{"formula": "chalcopyrite cadmium germanium arsenide", "xc": "PET-MAD-S 1.6+D3(BJ) (machine-learned potential)", "E_f [eV per atom]": -0.14, "experiment": "formation enthalpy -64.8 kJ/mol"}
{"formula": "PtPdTe2Se2", "sg": "P3m1, no. 156", "case": "neutral Te vacancy (V_Te) (site 4 of 4), 36-atom cell, from the pure elements", "xc": "vdW-DF2", "remark": "doubtful: it includes the strain energy of another functional's geometry", "E_form [eV]": -0.42}
{"formula": "TaSnSe4", "sg": "P2/m, no. 10", "case": "two-dimensional structure, 3 layers", "xc": "DFT-LDA", "mean density of states in a window of roughly ±0.2 eV centred on EF [states/eV per atom]": 0.417}
{"formula": "CaF2", "sg": "Fm-3m", "case": "neutral F interstitial, 24-atom cell", "xc": "GGA-PBEsol", "net μ_spin per cell [Bohr magnetons]": 1, "maximum spin magnetic moment on a single atom [Bohr magnetons]": 0.416}
{"formula": "In3AlGa2P5As", "sg": "P1, no. 1", "xc": "DFT-LDA", "harmonic average of the effective mass of holes over crystal directions [mₑ]": 0.143}
{"formula": "PdNiSi2", "sg": "Pmn2_1, no. 31", "case": "(100) slab, 8.5 Å film", "xc": "PET-OMat-S (machine-learned potential)", "E_surf [J m⁻²]": 1.36}
{"formula": "AuIn", "sg": "P4/mmm", "case": "(110) surface, 5.3 Å film", "xc": "GGA-PBE", "average distance from each atom to its closest neighbor [Å]": 2.977, "slab thickness d between the centres of the outermost atoms [Å]": 2.685, "smallest interatomic separation [Å]": 2.977}
{"formula": "NbAs", "sg": "I41md", "xc": "GGA-PBEsol", "volume [Å³/atom]": 17.1, "experiment": "volume 17.39 Å³/atom (diffraction)"}